DFT results

Compound	Space group	System	Functional	Remark	Result	experiment
Sn2SSe3	-	2D slab	HSE06@PBE	doubtful	electron affinity 5.12 eV	-
PtBrCl	Cc	+1.5% equibiaxial strain in (010), other strain components zero	LDA	-	harmonic mean of the directional hole effective masses 1.282 m₀	-
GaAl3O6	R3	[0001] axis strained uniaxially by +1%	PBE+D3(BJ)	-	harmonic mean of the directional hole effective masses 1.864 m₀	-
ScYAl2O6	P4/mmm	-	LDA	-	calculated min. direct gap 2.506 eV	-
SnPbZr2O6	P4/mmm	-	PBE	-	isotropic shear modulus μ (Hill approximation) 74.32 GPa; aggregate Young's modulus Y (VRH) 192.5 GPa; C11 295.2 GPa; C12 87.76 GPa; C13 87.28 GPa	-
B2 FeCo	-	-	PBE	-	atomic volume 11.5 Å3/atom	volume 11.66 Å³/atom (diffraction)
NaSbO3	R3c	-	PBE	-	electron effective mass m* 0.57 m₀	-
HfRuMoN3	I4mm	at 16 GPa	PW91	-	electronic density of states near the Fermi level (within about 0.2 eV) 0.637 states/eV per atom	-